[r2SCAN] RbNaCoMnSe3 (P-1) (remark: the magnetic order is undecided): maximum local magnetic moment = 4.20 Bohr magnetons, magnetization = 0.03 T, abs(P(EF)) = 37 %, energy change from FM to the most stable non-FM ordering = -165 meV per magnetic atom
[r2SCAN+rVV10] Mn2Zn3Sb4 (P-4m2): maximum local magnetic moment = 3.68 Bohr magnetons, magnetization = 0.00 T, abs(P(EF)) = 0.00 %, energy change from FM to the most stable non-FM ordering = -8 meV per magnetic atom
[LDA] manganese disulfide (MnS2) (Pa-3): maximum local magnetic moment = 0.98 Bohr magnetons, magnetization = 0.30 T, abs(P(EF)) = 99 %, energy change from FM to the most stable non-FM ordering = 22 meV per magnetic atom; vs experiment: MnS2 (pyrite, Pa-3): ordered moment = 5 μB (for Mn)
[r2SCAN+U] Mg14ZnFeO16 (Pmmm): maximum local magnetic moment = 3.43 Bohr magnetons, magnetization = 0.00 T, energy change from FM to the most stable non-FM ordering = -36 meV per magnetic atom
[r2SCAN+rVV10] Ti2Ni3Bi3 (C2/m) (remark: the magnetic order is undecided): maximum local magnetic moment = 0.30 Bohr magnetons, magnetization = 0.01 T, abs(P(EF)) = 25 %, energy change from FM to the most stable non-FM ordering = 0.0 meV per magnetic atom
[r2SCAN+U] MnPoO3 (R-3): maximum local magnetic moment = 4.21 Bohr magnetons, magnetization = 0.00 T, energy change from FM to the most stable non-FM ordering = -21 meV per magnetic atom
[r2SCAN+U] Sm2CuO4 (Cmce) (remark: 4f moments left out): maximum local magnetic moment = 0.57 Bohr magnetons, magnetization = 0.00 T, energy change from FM to the most stable non-FM ordering = -163.7 meV per magnetic atom; vs experiment: Sm2CuO4 (layered cuprate, I4/mmm): ordered moment = 0.37 μB (for Sm)
[r2SCAN+U] CuTi2O5 (C2/c): maximum local magnetic moment = 0.71 Bohr magnetons, magnetization = 0.00 T, energy change from FM to the most stable non-FM ordering = -13 meV per magnetic atom
[r2SCAN] CsKCoH3 (C2/m): maximum local magnetic moment = 1.47 Bohr magnetons, magnetization = 0.00 T, abs(P(EF)) = 0.00 %, energy change from FM to the most stable non-FM ordering = -54 meV per magnetic atom
[r2SCAN] Y3MgSn2 (P4/mmm): maximum local magnetic moment = 0.06 Bohr magnetons, magnetization = 0.01 T, abs(P(EF)) = 12 %
[r2SCAN] Y3Hf5Si5 (P4/mbm): maximum local magnetic moment = 0.21 Bohr magnetons, magnetization = 0.00 T, abs(P(EF)) = 0.00 %, energy change from FM to the most stable non-FM ordering = -53.8 meV per magnetic atom
[r2SCAN+rVV10] ruthenium trioxide (RuO3) (P2_12_12): maximum local magnetic moment = 0.97 Bohr magnetons, magnetization = 0.00 T, abs(P(EF)) = 0.00 %
[r2SCAN] ScMnFe (Cmcm): maximum local magnetic moment = 3.21 Bohr magnetons, magnetization = 0.40 T, abs(P(EF)) = 13 %, energy change from FM to the most stable non-FM ordering = -75 meV per magnetic atom
[r2SCAN+U] V3O5 (Cmcm): maximum local magnetic moment = 1.44 Bohr magnetons, magnetization = 0.65 T, abs(P(EF)) = 100 %, energy change from FM to the most stable non-FM ordering = 8 meV per magnetic atom; vs experiment: V3O5 (P2/c): ordered moment = 0.67 μB (for V, 1.5 K, neutron powder diffraction)
[r2SCAN+rVV10] MnNi2Bi (Pmna): maximum local magnetic moment = 3.52 Bohr magnetons, magnetization = 0.39 T, abs(P(EF)) = 17 %, energy change from FM to the most stable non-FM ordering = -90 meV per magnetic atom
[r2SCAN+rVV10] Co3MnSe4 (P-42m): maximum local magnetic moment = 3.39 Bohr magnetons, magnetization = 0.00 T, abs(P(EF)) = 0.00 %